Relaxed structures from a DFT study of interstitial Ti in GaSb (F-43m)

They can include metastable forms and reference structures, such as a clean host or a free molecule. Learned potentials proposed many of the starting structures, and made any amorphous part.

A periodic cell (27 Ga, 27 Sb and 1 Ti atoms, charge +3, net moment 1 μB), relaxed in HSE06:
55
Lattice="9.157 0 -9.157 0 9.157 -9.157 9.157 9.157 0" pbc="T T T"
Sb 10.669 10.66 -16.803
Sb 13.731 13.723 -16.782
Sb 16.787 16.786 -16.786
Ga 9.163 12.182 -15.288
Ti 13.709 13.663 -13.758
Sb 10.693 7.621 -13.727
Sb 13.733 10.645 -13.74
Sb 7.626 10.704 -13.729
Sb 10.688 13.727 -13.743
Sb 16.814 13.731 -13.74
Sb 13.732 16.835 -13.738
Ga 9.143 9.154 -12.257
Ga 6.146 6.179 -12.17
Ga 12.138 12.143 -12.105
Sb 10.693 4.57 -10.691
Sb 13.73 7.615 -10.691
Sb 4.584 10.701 -10.691
Sb 16.797 10.665 -10.674
Sb 7.622 13.736 -10.695
Sb 13.735 13.726 -10.655
Sb 10.684 16.787 -10.68
Sb 7.669 7.657 -10.643
Sb 10.624 10.616 -10.634
Ga 9.148 6.046 -9.167
Ga 15.281 6.131 -9.158
Ga 6.057 9.154 -9.171
Ga 12.261 9.164 -9.151
Ga 3.027 12.181 -9.154
Ga 9.159 12.27 -9.156
Ga 9.152 18.29 -9.159
Ga 6.134 3.019 -9.148
Ga 3.034 6.134 -9.144
Sb 10.619 7.67 -7.698
Sb 7.68 10.616 -7.691
Sb 7.625 4.57 -7.62
Sb 4.586 7.62 -7.62
Sb 13.732 10.697 -7.618
Sb 10.695 13.737 -7.621
Ga 12.151 6.244 -6.165
Ga 6.215 12.142 -6.174
Ga 6.136 0.024 -6.128
Ga 3.063 3.071 -6.094
Ga 0.016 6.136 -6.127
Ga 6.105 6.099 -6.102
Ga 3.024 9.146 -6.135
Ga 9.166 9.164 -6.056
Sb 4.579 4.589 -4.58
Sb 7.625 7.618 -4.586
Sb 10.693 10.699 -4.582
Ga 6.095 3.072 -3.062
Ga 3.056 6.098 -3.055
Ga 3.024 0.024 -3.022
Ga 0.005 3.022 -3.025
Ga 9.156 6.135 -3.035
Ga 6.131 9.146 -3.026

A periodic cell (27 Ga, 27 Sb and 1 Ti atoms, net moment 4 μB), relaxed in HSE06:
55
Lattice="9.157 0 -9.157 0 9.157 -9.157 9.157 9.157 0" pbc="T T T"
Sb 10.686 10.684 -16.784
Sb 13.746 13.753 -16.806
Sb 16.795 16.798 -16.79
Ga 12.206 9.159 -15.265
Ga 9.165 12.2 -15.265
Sb 10.686 7.623 -13.747
Sb 7.627 10.691 -13.739
Sb 13.75 10.67 -13.721
Ti 13.735 13.739 -13.739
Sb 16.806 13.736 -13.743
Sb 10.668 13.752 -13.724
Sb 13.737 16.817 -13.734
Ga 6.15 6.151 -12.162
Ga 9.155 9.149 -12.241
Ga 12.142 12.144 -12.16
Ga 9.155 15.27 -12.188
Sb 10.69 4.569 -10.69
Sb 13.746 7.621 -10.687
Sb 7.662 7.657 -10.653
Sb 4.576 10.691 -10.688
Sb 16.796 10.678 -10.675
Sb 7.629 13.741 -10.687
Sb 13.729 13.737 -10.663
Sb 10.682 16.8 -10.675
Sb 10.648 10.646 -10.646
Ga 9.159 6.069 -9.156
Ga 6.074 9.15 -9.158
Ga 0.002 9.155 -9.154
Ga 12.24 9.151 -9.163
Ga 3.048 12.198 -9.151
Ga 9.155 12.23 -9.16
Ga 15.268 12.191 -9.164
Ga 6.127 15.269 -9.162
Ga 12.186 15.262 -9.159
Sb 10.653 7.67 -7.662
Sb 7.67 10.648 -7.666
Sb 7.626 4.57 -7.624
Sb 4.568 7.624 -7.627
Sb 13.739 10.689 -7.627
Sb 10.688 13.735 -7.625
Ga 12.154 6.161 -6.161
Ga 6.152 12.143 -6.176
Ga 3.054 3.05 -6.104
Ga 6.102 6.101 -6.105
Ga 9.152 9.152 -6.076
Ga 15.272 9.156 -6.122
Ga 9.154 15.261 -6.127
Sb 4.58 4.579 -4.579
Sb 7.629 7.623 -4.568
Sb 10.688 10.69 -4.576
Ga 6.103 3.053 -3.054
Ga 3.052 6.1 -3.057
Ga 6.121 9.147 -3.038
Ga 12.191 9.157 -3.043
Ga 9.149 12.191 -3.048

A periodic cell (27 Ga, 27 Sb and 1 Ti atoms, charge +2, net moment 2 μB), relaxed in DD-RSH-CAM:
55
Lattice="9.157 0 -9.157 0 9.157 -9.157 9.157 9.157 0" pbc="T T T"
Sb 10.667 10.691 -16.784
Sb 13.739 13.733 -16.794
Sb 16.782 16.805 -16.78
Ga 9.156 6.134 -15.274
Ga 12.184 9.175 -15.264
Sb 10.686 7.636 -13.729
Sb 7.614 10.715 -13.723
Sb 13.723 10.721 -13.726
Sb 10.658 13.74 -13.715
Ti 13.723 13.706 -13.728
Sb 16.793 13.735 -13.734
Sb 13.727 16.838 -13.722
Ga 9.133 9.152 -12.252
Ga 9.154 3.041 -12.174
Ga 12.205 6.111 -12.205
Ga 15.264 9.176 -12.185
Ga 6.153 6.191 -12.137
Ga 12.079 12.152 -12.081
Sb 10.682 4.594 -10.684
Sb 13.729 7.636 -10.688
Sb 4.571 10.714 -10.68
Sb 16.783 10.689 -10.666
Sb 7.618 13.745 -10.674
Sb 13.712 13.734 -10.655
Sb 10.67 16.805 -10.67
Sb 7.668 7.678 -10.624
Sb 10.613 10.602 -10.615
Ga 12.175 3.045 -9.153
Ga 15.276 6.137 -9.156
Ga 6.04 9.152 -9.159
Ga 9.148 0.006 -9.146
Ga 6.118 3.042 -9.138
Ga 3.015 6.133 -9.136
Ga 9.145 6.064 -9.145
Ga 12.252 9.151 -9.134
Ga 9.146 12.236 -9.149
Sb 10.628 7.673 -7.669
Sb 7.68 10.602 -7.682
Sb 7.608 4.593 -7.607
Sb 4.56 7.636 -7.607
Sb 13.722 10.71 -7.612
Sb 10.671 13.741 -7.618
Ga 12.146 6.197 -6.152
Ga 6.217 12.148 -6.211
Ga 6.122 0.03 -6.118
Ga 9.143 3.046 -6.118
Ga 3.047 3.076 -6.088
Ga 6.086 6.112 -6.086
Ga 9.161 9.149 -6.045
Sb 4.566 4.596 -4.569
Sb 7.605 7.638 -4.564
Sb 10.678 10.71 -4.572
Ga 3.017 0.031 -3.015
Ga 6.089 3.08 -3.048
Ga 9.136 6.138 -3.017

A periodic cell (27 Ga, 27 Sb and 1 Ti atoms, charge +1, net moment 3 μB), relaxed in DD-RSH-CAM:
55
Lattice="9.157 0 -9.157 0 9.157 -9.157 9.157 9.157 0" pbc="T T T"
Sb 10.672 10.696 -16.778
Sb 13.732 13.747 -16.799
Sb 16.782 16.809 -16.782
Ga 9.146 6.123 -15.271
Ga 12.184 9.161 -15.264
Sb 10.675 7.632 -13.731
Sb 7.616 10.705 -13.725
Sb 13.727 10.669 -13.725
Sb 10.658 13.749 -13.721
Sb 16.797 13.747 -13.729
Ti 13.729 13.765 -13.723
Sb 13.726 16.836 -13.725
Ga 9.147 3.047 -12.188
Ga 12.2 6.111 -12.201
Ga 9.142 9.159 -12.234
Ga 15.268 9.158 -12.183
Ga 9.15 15.281 -12.179
Ga 6.145 6.176 -12.144
Ga 12.139 12.154 -12.135
Sb 10.677 4.586 -10.679
Sb 13.731 7.63 -10.678
Sb 4.567 10.703 -10.678
Sb 16.779 10.693 -10.67
Sb 7.621 13.747 -10.675
Sb 10.667 16.809 -10.667
Sb 7.654 7.673 -10.637
Sb 10.637 10.646 -10.641
Sb 13.72 13.746 -10.649
Ga 9.148 0.016 -9.144
Ga 6.105 3.047 -9.143
Ga 12.188 3.05 -9.148
Ga 3.02 6.123 -9.145
Ga 9.144 6.075 -9.147
Ga 15.274 6.125 -9.148
Ga 6.057 9.159 -9.149
Ga 12.232 9.159 -9.146
Ga 9.146 12.233 -9.147
Sb 10.635 7.671 -7.66
Sb 7.652 10.645 -7.656
Sb 7.613 4.586 -7.613
Sb 4.56 7.631 -7.615
Sb 13.722 10.701 -7.617
Sb 10.671 13.745 -7.62
Ga 6.16 12.155 -6.156
Ga 6.111 0.021 -6.11
Ga 3.044 3.068 -6.091
Ga 9.148 3.051 -6.103
Ga 6.091 6.111 -6.091
Ga 12.15 6.182 -6.149
Ga 9.149 9.157 -6.061
Sb 4.567 4.591 -4.568
Sb 7.616 7.63 -4.562
Sb 10.674 10.702 -4.57
Ga 3.025 0.02 -3.027
Ga 6.092 3.069 -3.043

A periodic cell (27 Ga, 27 Sb and 1 Ti atoms, net moment 2 μB), relaxed in DD-RSH-CAM with forces of up to 0.11 eV/Å left:
55
Lattice="9.157 0 -9.157 0 9.157 -9.157 9.157 9.157 0" pbc="T T T"
Ga 12.206 12.209 -18.3
Sb 10.682 10.683 -16.789
Sb 13.747 13.73 -16.77
Sb 16.794 16.792 -16.79
Ga 12.205 9.161 -15.265
Ga 9.176 12.213 -15.263
Sb 10.69 7.615 -13.758
Sb 16.871 13.757 -13.753
Sb 7.641 10.702 -13.742
Sb 13.731 10.703 -13.739
Sb 10.707 13.733 -13.726
Ti 13.757 13.779 -13.714
Sb 13.727 16.886 -13.736
Ga 9.143 9.124 -12.251
Ga 6.105 6.124 -12.209
Ga 15.263 9.163 -12.21
Ga 9.171 15.259 -12.201
Ga 12.165 12.158 -12.098
Sb 10.69 4.567 -10.69
Sb 7.622 7.631 -10.695
Sb 13.747 7.616 -10.689
Sb 10.638 10.621 -10.657
Sb 4.57 10.699 -10.676
Sb 16.783 10.69 -10.687
Sb 7.63 13.741 -10.686
Sb 10.675 16.794 -10.674
Sb 13.704 13.754 -10.609
Ga 9.139 6.077 -9.179
Ga 6.066 9.126 -9.173
Ga 12.238 9.143 -9.156
Ga 18.306 9.162 -9.159
Ga 9.149 12.207 -9.164
Ga 15.258 12.198 -9.157
Ga 6.117 15.258 -9.144
Ga 12.165 15.254 -9.141
Sb 10.648 7.648 -7.67
Sb 7.655 10.623 -7.674
Sb 7.626 4.569 -7.625
Sb 4.555 7.62 -7.627
Sb 13.743 10.682 -7.63
Sb 10.679 13.714 -7.635
Ga 6.127 0.017 -6.122
Ga 6.099 6.099 -6.108
Ga 12.188 6.204 -6.134
Ga 9.159 9.143 -6.081
Ga 6.224 12.167 -6.143
Ga 12.211 12.197 -6.107
Ga 9.171 15.251 -6.146
Sb 4.578 4.571 -4.584
Sb 7.626 7.618 -4.57
Sb 10.685 10.682 -4.578
Ga 6.104 3.052 -3.052
Ga 3.054 6.096 -3.059
Ga 9.16 12.191 -3.056
Ga 3.026 0.018 -3.03

A periodic cell (27 Ga, 27 Sb and 1 Ti atoms, charge +4), relaxed in DD-RSH-CAM with forces of up to 0.13 eV/Å left:
55
Lattice="9.157 0 -9.157 0 9.157 -9.157 9.157 9.157 0" pbc="T T T"
Ga 12.18 12.179 -18.31
Sb 10.663 10.646 -16.81
Sb 13.731 13.71 -16.763
Sb 16.78 16.773 -16.784
Ga 9.166 12.177 -15.298
Sb 10.68 13.733 -13.755
Sb 10.688 7.616 -13.72
Sb 13.723 10.65 -13.733
Sb 7.622 10.699 -13.732
Ti 13.719 13.637 -13.728
Sb 16.799 13.729 -13.737
Sb 13.721 16.845 -13.72
Ga 9.143 9.164 -12.265
Ga 9.155 3.022 -12.177
Ga 6.161 6.219 -12.181
Ga 12.115 12.152 -12.123
Sb 10.693 4.567 -10.692
Sb 13.728 7.611 -10.689
Sb 16.801 10.649 -10.667
Sb 4.581 10.704 -10.691
Sb 7.617 13.733 -10.699
Sb 13.745 13.728 -10.679
Sb 10.679 16.775 -10.683
Sb 7.678 7.66 -10.627
Sb 10.621 10.608 -10.622
Ga 9.156 6.042 -9.16
Ga 3.045 6.141 -9.155
Ga 6.054 9.169 -9.17
Ga 15.294 12.174 -9.163
Ga 9.162 12.287 -9.159
Ga 9.151 18.272 -9.159
Ga 12.272 9.166 -9.15
Sb 10.627 7.663 -7.691
Sb 7.687 10.615 -7.685
Sb 7.621 4.56 -7.623
Sb 4.587 7.621 -7.619
Sb 13.73 10.695 -7.614
Sb 10.706 13.733 -7.622
Ga 12.167 6.241 -6.155
Ga 6.215 12.142 -6.175
Ga 6.14 0.021 -6.135
Ga 3.069 3.073 -6.092
Ga 0.023 6.14 -6.135
Ga 6.108 6.104 -6.107
Ga 3.017 9.148 -6.138
Ga 9.178 9.169 -6.054
Sb 4.58 4.592 -4.579
Sb 7.621 7.623 -4.591
Sb 10.688 10.706 -4.577
Ga 6.095 3.073 -3.068
Ga 3.055 6.102 -3.054
Ga 3.014 0.032 -3.016
Ga 9.15 6.14 -3.044
Ga 6.134 9.151 -3.026
Ga 6.122 6.126 -0.005

A periodic cell (27 Ga, 27 Sb and 1 Ti atoms, charge +4, net moment 2 μB), relaxed in DD-RSH-CAM:
55
Lattice="9.157 0 -9.157 0 9.157 -9.157 9.157 9.157 0" pbc="T T T"
Ga 12.191 12.197 -18.305
Sb 10.671 10.651 -16.798
Sb 13.729 13.722 -16.783
Sb 16.792 16.774 -16.79
Ga 12.188 9.162 -15.279
Ga 9.16 12.194 -15.278
Sb 10.677 13.734 -13.751
Ti 13.713 13.706 -13.754
Sb 10.696 7.609 -13.733
Sb 13.739 10.647 -13.742
Sb 7.619 10.681 -13.734
Sb 16.822 13.722 -13.735
Sb 13.726 16.79 -13.736
Ga 9.156 9.168 -12.257
Ga 12.214 6.114 -12.21
Ga 6.18 6.184 -12.134
Ga 12.137 12.151 -12.112
Sb 10.696 4.555 -10.69
Sb 13.738 7.604 -10.69
Sb 4.577 10.684 -10.694
Sb 16.792 10.654 -10.678
Sb 7.622 13.727 -10.694
Sb 10.68 16.773 -10.678
Sb 7.681 7.672 -10.633
Sb 10.633 10.622 -10.644
Sb 13.739 13.726 -10.644
Ga 9.147 6.056 -9.168
Ga 15.28 6.127 -9.156
Ga 6.054 9.167 -9.163
Ga 12.263 9.179 -9.167
Ga 9.163 12.267 -9.163
Ga 6.129 3.03 -9.145
Ga 3.034 6.137 -9.142
Sb 10.605 7.69 -7.716
Sb 7.681 10.618 -7.698
Sb 7.623 4.556 -7.616
Sb 4.579 7.612 -7.617
Sb 13.738 10.674 -7.611
Sb 10.692 13.725 -7.62
Ga 12.109 6.252 -6.201
Ga 6.221 12.134 -6.18
Ga 6.128 0.009 -6.117
Ga 3.061 3.075 -6.098
Ga 0.014 6.136 -6.123
Ga 6.104 6.116 -6.101
Ga 9.155 9.18 -6.06
Sb 4.579 4.571 -4.579
Sb 7.624 7.611 -4.58
Sb 10.698 10.68 -4.578
Ga 6.098 3.077 -3.058
Ga 3.03 0.016 -3.027
Ga 0.007 3.034 -3.029
Ga 9.154 6.134 -3.038
Ga 6.122 9.157 -3.036
Ga 9.152 9.152 -0.004

A periodic cell (27 Ga, 27 Sb and 1 Ti atoms, charge -2), relaxed in DD-RSH-CAM:
55
Lattice="9.157 0 -9.157 0 9.157 -9.157 9.157 9.157 0" pbc="T T T"
Sb 13.835 13.659 -16.928
Sb 10.641 10.732 -16.812
Sb 16.767 16.828 -16.739
Ga 12.179 9.247 -15.247
Sb 13.734 16.719 -13.901
Sb 7.64 10.759 -13.755
Sb 16.893 13.648 -13.753
Sb 10.73 13.888 -13.843
Sb 10.645 7.681 -13.749
Sb 13.786 10.662 -13.717
Ga 12.226 12.258 -12.33
Ga 15.338 15.221 -12.338
Ga 12.192 6.132 -12.237
Ga 9.148 9.215 -12.189
Ti 12.107 15.39 -11.946
Ga 3.308 8.75 -11.713
Ga 10.07 14.244 -10.952
Sb 13.839 13.705 -10.751
Sb 10.634 4.598 -10.731
Sb 7.559 7.683 -10.722
Sb 13.721 7.697 -10.733
Sb 4.628 10.77 -10.724
Sb 10.645 10.83 -10.698
Sb 16.817 10.62 -10.617
Sb 7.542 13.665 -10.594
Ga 12.001 15.753 -9.455
Ga 9.128 6.162 -9.2
Ga 15.265 6.195 -9.183
Ga 12.159 9.213 -9.217
Ga 9.287 18.16 -9.157
Ga 6.144 3.033 -9.14
Ga 6.1 9.258 -9.119
Ga 9.046 12.16 -8.985
Sb 10.71 13.886 -7.765
Sb 4.442 7.751 -7.706
Sb 7.568 4.684 -7.642
Sb 10.65 7.692 -7.65
Sb 13.635 10.774 -7.648
Sb 7.702 10.529 -7.444
Ga 12.274 6.042 -6.362
Ga 6.025 6.273 -6.156
Ga 6.078 0.119 -6.145
Ga 9.148 3.158 -6.144
Ga 6.131 12.171 -6.11
Ga 12.004 12.216 -6.1
Ga 9.167 15.238 -6.126
Ga 9.196 9.034 -5.845
Sb 4.497 4.642 -4.705
Sb 7.723 7.351 -4.431
Sb 10.902 10.487 -4.388
Ga 6.062 3.162 -3.165
Ga 6.22 9.098 -3.127
Ga 9.223 12.046 -3.056
Sb 9.806 7.805 -2.297
Ga 3.02 3.061 -0.064

A periodic cell (27 Ga, 27 Sb and 1 Ti atoms, charge -4, net moment 2 μB), relaxed in DD-RSH-CAM:
55
Lattice="9.157 0 -9.157 0 9.157 -9.157 9.157 9.157 0" pbc="T T T"
Sb 10.722 10.684 -16.774
Sb 16.766 16.775 -16.84
Sb 13.021 14.503 -16.559
Ga 9.239 6.233 -15.259
Ga 15.175 18.204 -15.268
Ga 9.274 12.143 -15.086
Ti 13.532 13.408 -13.936
Sb 16.692 13.781 -13.918
Sb 10.823 7.709 -13.682
Sb 7.586 10.549 -13.721
Sb 13.534 16.722 -13.712
Sb 10.852 12.963 -13.032
Ga 18.21 12.241 -12.295
Ga 13.016 11.173 -12.237
Ga 6.225 12.266 -12.2
Ga 15.216 15.243 -12.194
Ga 12.265 6.118 -12.09
Ga 9.21 9.15 -12.128
Ga 14.774 9.308 -12.07
Sb 7.945 13.886 -10.971
Sb 13.642 13.572 -10.779
Sb 10.593 4.578 -10.697
Sb 7.614 7.609 -10.655
Sb 16.722 10.666 -10.745
Sb 10.641 16.821 -10.717
Sb 10.927 10.539 -10.638
Sb 4.597 10.879 -10.607
Sb 13.905 7.365 -10.395
Ga 9.271 12.171 -9.434
Ga 9.138 0.052 -9.165
Ga 6.08 9.193 -9.169
Ga 12.191 15.238 -9.244
Ga 6.159 3.074 -9.129
Ga 9.136 6.096 -9.07
Ga 12.231 3.267 -8.977
Ga 12.222 8.876 -9.015
Ga 6.377 14.747 -8.999
Sb 7.61 10.902 -7.831
Sb 4.562 7.595 -7.69
Sb 13.714 10.655 -7.651
Sb 10.645 13.739 -7.693
Sb 7.683 4.543 -7.476
Sb 10.525 7.632 -7.385
Ga 6.115 12.996 -7.114
Ga 6.134 6.183 -6.053
Ga 3.245 9.282 -6.059
Ga 8.874 9.305 -6.137
Ga 12.201 12.24 -6.129
Sb 5.394 10.758 -5.397
Ga 11.28 6.11 -5.292
Sb 4.589 4.591 -4.561
Sb 10.631 10.701 -4.625
Sb 7.432 7.868 -4.445
Ga 9.384 6.305 -3.536
Ga 3.05 0.132 -2.953

A periodic cell (27 Ga, 27 Sb and 1 Ti atoms, charge -3, net moment 1 μB), relaxed in DD-RSH-CAM:
55
Lattice="9.157 0 -9.157 0 9.157 -9.157 9.157 9.157 0" pbc="T T T"
Ga 15.271 15.293 -18.226
Ga 9.116 8.917 -18.025
Sb 10.685 10.709 -16.785
Sb 13.768 13.638 -16.784
Sb 16.564 16.83 -16.485
Ga 12.245 9.269 -15.18
Ga 12.401 15.324 -15.204
Ga 18.163 15.226 -15.11
Sb 7.629 10.708 -13.766
Sb 10.706 13.777 -13.767
Sb 10.674 7.653 -13.742
Sb 13.858 10.748 -13.673
Sb 14.481 16.31 -13.741
Sb 16.869 13.663 -13.497
Ga 12.638 18.04 -12.626
Ga 12.224 6.133 -12.205
Ga 9.037 9.054 -12.198
Ga 12.221 12.22 -12.207
Ti 12.463 15.419 -11.88
Ga 15.041 14.318 -11.55
Sb 10.441 17.369 -11.049
Sb 7.503 7.405 -10.797
Sb 4.611 10.616 -10.843
Sb 10.61 10.619 -10.767
Sb 10.711 4.564 -10.685
Sb 13.769 7.658 -10.664
Sb 7.634 13.804 -10.672
Sb 16.984 10.569 -10.597
Sb 12.773 13.399 -9.899
Ga 15.433 12.554 -9.749
Ga 6.142 9.109 -9.266
Ga 3.105 12.136 -9.233
Ga 9.178 12.203 -9.208
Ga 11.667 15.776 -9.225
Ga 9.199 6.158 -9.149
Ga 12.263 9.263 -9.146
Sb 13.873 10.937 -7.851
Sb 7.588 4.607 -7.721
Sb 4.458 7.737 -7.712
Sb 7.649 10.649 -7.686
Sb 10.505 13.915 -7.678
Sb 10.809 7.633 -7.628
Ga 12.188 12.306 -6.323
Ga 9.11 3.1 -6.168
Ga 6.007 6.135 -6.23
Ga 9.23 9.164 -6.144
Ga 6.276 12.244 -6.069
Ga 14.893 9.381 -5.987
Sb 7.601 7.63 -4.694
Sb 10.923 10.599 -4.682
Sb 4.539 4.602 -4.645
Ga 6.135 3.12 -3.095
Ga 9.138 6.176 -3.054
Ga 9.349 11.995 -3.062
Ga 6.218 9.159 -3.008

A periodic cell (27 Ga, 27 Sb and 1 Ti atoms, charge -1, net moment 1 μB), relaxed in DD-RSH-CAM:
55
Lattice="9.157 0 -9.157 0 9.157 -9.157 9.157 9.157 0" pbc="T T T"
Sb 13.798 13.677 -16.927
Sb 10.681 10.736 -16.778
Sb 16.761 16.813 -16.708
Ga 12.213 9.198 -15.265
Ga 9.153 6.101 -15.227
Sb 13.784 16.728 -13.859
Sb 16.832 13.649 -13.766
Sb 10.746 13.889 -13.842
Sb 10.677 7.672 -13.735
Sb 13.782 10.651 -13.73
Sb 7.681 10.768 -13.711
Ga 12.25 12.261 -12.314
Ga 15.353 15.198 -12.257
Ga 12.206 6.121 -12.218
Ga 9.181 9.198 -12.18
Ga 12.207 18.254 -12.235
Ti 12.164 15.389 -11.898
Ga 10.01 14.287 -11.062
Sb 4.58 10.65 -10.753
Sb 10.663 4.585 -10.72
Sb 7.614 7.657 -10.705
Sb 13.719 7.706 -10.73
Sb 10.66 10.83 -10.705
Sb 13.867 13.656 -10.683
Sb 16.801 10.626 -10.637
Sb 7.517 13.692 -10.572
Ga 11.984 15.493 -9.351
Ga 9.16 6.125 -9.18
Ga 15.237 6.214 -9.161
Ga 12.176 9.235 -9.226
Ga 6.2 3.015 -9.088
Ga 0.055 9.099 -9.079
Ga 6.061 9.15 -9.15
Ga 9.033 12.14 -9.027
Sb 4.457 7.647 -7.696
Sb 10.671 7.706 -7.683
Sb 10.632 13.836 -7.704
Sb 7.596 4.686 -7.607
Sb 13.684 10.739 -7.637
Sb 7.628 10.525 -7.52
Ga 12.261 6.073 -6.348
Ga 12.132 12.288 -6.151
Ga 6.131 0.138 -6.1
Ga 9.17 3.153 -6.127
Ga 6.076 6.285 -6.088
Ga 6.095 12.166 -6.139
Ga 9.105 8.992 -5.949
Sb 4.551 4.636 -4.645
Sb 10.71 10.659 -4.631
Sb 7.787 7.348 -4.363
Ga 6.058 3.1 -3.105
Ga 6.215 9.09 -3.139
Ga 9.178 12.114 -3.035
Sb 9.956 7.939 -2.182
Ga 3.038 3.021 -0.083

A periodic cell (27 Ga, 27 Sb and 1 Ti atoms, charge +3, net moment 1 μB), relaxed in DD-RSH-CAM with forces of up to 0.12 eV/Å left:
55
Lattice="9.157 0 -9.157 0 9.157 -9.157 9.157 9.157 0" pbc="T T T"
Ga 12.189 12.19 -18.306
Sb 10.671 10.659 -16.8
Sb 13.729 13.725 -16.773
Sb 16.785 16.781 -16.785
Ga 9.165 12.189 -15.283
Ti 13.715 13.682 -13.756
Sb 10.692 7.619 -13.731
Sb 13.736 10.648 -13.74
Sb 7.626 10.7 -13.731
Sb 10.688 13.733 -13.748
Sb 16.81 13.732 -13.74
Sb 13.73 16.817 -13.738
Ga 9.147 9.157 -12.254
Ga 6.165 6.185 -12.151
Ga 12.134 12.138 -12.107
Sb 10.696 4.564 -10.693
Sb 13.735 7.612 -10.688
Sb 4.581 10.699 -10.69
Sb 16.794 10.662 -10.676
Sb 7.625 13.736 -10.692
Sb 13.738 13.729 -10.658
Sb 10.684 16.781 -10.681
Sb 7.679 7.666 -10.634
Sb 10.622 10.616 -10.634
Ga 9.148 6.045 -9.167
Ga 15.277 6.122 -9.155
Ga 6.058 9.156 -9.168
Ga 12.257 9.168 -9.156
Ga 9.16 12.263 -9.159
Ga 9.152 18.292 -9.159
Ga 6.131 3.025 -9.149
Ga 3.037 6.129 -9.145
Sb 10.608 7.682 -7.71
Sb 7.684 10.614 -7.698
Sb 7.623 4.564 -7.617
Sb 4.582 7.618 -7.62
Sb 13.733 10.692 -7.617
Sb 10.691 13.736 -7.623
Ga 12.128 6.249 -6.183
Ga 6.221 12.129 -6.18
Ga 6.133 0.021 -6.122
Ga 3.061 3.072 -6.097
Ga 0.014 6.131 -6.123
Ga 6.105 6.105 -6.102
Ga 3.029 9.151 -6.128
Ga 9.162 9.167 -6.061
Sb 4.579 4.586 -4.579
Sb 7.627 7.616 -4.582
Sb 10.692 10.696 -4.581
Ga 6.098 3.075 -3.06
Ga 3.055 6.104 -3.054
Ga 3.027 0.021 -3.025
Ga 0.001 3.029 -3.029
Ga 9.158 6.128 -3.038
Ga 6.126 9.148 -3.032

A periodic cell (27 Ga, 27 Sb and 1 Ti atoms, net moment 4 μB), relaxed in DD-RSH-CAM:
55
Lattice="9.157 0 -9.157 0 9.157 -9.157 9.157 9.157 0" pbc="T T T"
Sb 10.688 10.686 -16.782
Sb 13.745 13.751 -16.802
Sb 16.796 16.797 -16.787
Ga 12.207 9.161 -15.263
Ga 9.165 12.201 -15.264
Sb 10.687 7.625 -13.746
Sb 7.627 10.691 -13.738
Sb 13.749 10.678 -13.722
Ti 13.733 13.74 -13.74
Sb 16.799 13.734 -13.744
Sb 10.673 13.751 -13.725
Sb 13.737 16.813 -13.733
Ga 6.155 6.155 -12.157
Ga 9.154 9.147 -12.242
Ga 12.135 12.136 -12.154
Ga 9.157 15.271 -12.189
Sb 10.691 4.569 -10.689
Sb 13.745 7.619 -10.691
Sb 4.577 10.691 -10.687
Sb 16.797 10.68 -10.675
Sb 7.628 13.74 -10.688
Sb 13.728 13.735 -10.67
Sb 10.684 16.799 -10.674
Sb 7.667 7.662 -10.647
Sb 10.639 10.639 -10.638
Ga 9.158 6.066 -9.157
Ga 6.074 9.148 -9.159
Ga 0.003 9.156 -9.153
Ga 12.241 9.151 -9.162
Ga 3.048 12.199 -9.151
Ga 9.155 12.229 -9.16
Ga 15.267 12.195 -9.164
Ga 6.126 15.269 -9.159
Ga 12.191 15.261 -9.158
Sb 10.647 7.675 -7.669
Sb 7.679 10.64 -7.675
Sb 7.627 4.57 -7.623
Sb 4.569 7.626 -7.627
Sb 13.74 10.689 -7.627
Sb 10.688 13.736 -7.625
Ga 12.149 6.167 -6.166
Ga 6.157 12.135 -6.183
Ga 3.054 3.051 -6.104
Ga 6.1 6.101 -6.107
Ga 9.153 9.152 -6.075
Ga 15.272 9.156 -6.12
Ga 9.154 15.259 -6.122
Sb 4.58 4.578 -4.579
Sb 7.626 7.621 -4.57
Sb 10.688 10.69 -4.575
Ga 6.102 3.052 -3.055
Ga 3.05 6.099 -3.059
Ga 6.12 9.152 -3.038
Ga 12.193 9.157 -3.043
Ga 9.149 12.195 -3.05

A periodic cell (27 Ga and 27 Sb atoms), relaxed in DD-RSH-CAM:
54
Lattice="9.157 0 -9.157 0 9.157 -9.157 9.157 9.157 0" pbc="T T T"
Ga 9.149 9.138 -18.283
Ga 15.255 15.244 -18.301
Sb 10.687 10.675 -16.776
Sb 13.745 13.714 -16.768
Sb 16.77 16.775 -16.767
Ga 12.206 15.245 -15.259
Ga 9.148 6.094 -15.241
Sb 10.678 7.623 -13.724
Sb 7.605 10.687 -13.74
Sb 13.742 10.662 -13.727
Sb 10.675 13.722 -13.735
Sb 16.79 13.718 -13.713
Sb 13.718 16.764 -13.715
Ga 9.139 9.158 -12.221
Ga 12.215 12.201 -12.212
Ga 9.152 15.248 -12.211
Ga 15.254 15.242 -12.2
Ga 12.195 18.288 -12.195
Sb 10.7 4.564 -10.679
Sb 7.626 7.617 -10.689
Sb 13.744 7.619 -10.682
Sb 4.576 10.672 -10.686
Sb 10.674 10.678 -10.696
Sb 16.8 10.665 -10.675
Sb 7.615 13.729 -10.69
Sb 13.732 13.724 -10.674
Sb 10.664 16.775 -10.672
Ga 9.162 6.088 -9.171
Ga 6.099 9.146 -9.161
Ga 12.203 9.148 -9.174
Ga 9.144 12.196 -9.169
Ga 15.26 12.187 -9.15
Ga 12.2 15.25 -9.156
Ga 3.066 12.19 -9.144
Sb 7.631 4.575 -7.637
Sb 4.567 7.632 -7.639
Sb 10.684 7.619 -7.643
Sb 7.63 10.665 -7.636
Sb 13.714 10.673 -7.63
Sb 10.66 13.737 -7.638
Ga 9.147 3.043 -6.106
Ga 6.107 6.106 -6.118
Ga 3.051 9.139 -6.093
Ga 9.165 9.142 -6.114
Ga 15.234 9.142 -6.095
Ga 6.12 12.182 -6.088
Ga 12.191 12.211 -6.115
Sb 4.574 4.58 -4.599
Sb 7.636 7.62 -4.586
Sb 10.686 10.669 -4.585
Ga 6.081 3.051 -3.059
Ga 3.06 6.094 -3.054
Ga 0.018 3.033 -3.043
Ga 6.121 9.138 -3.046
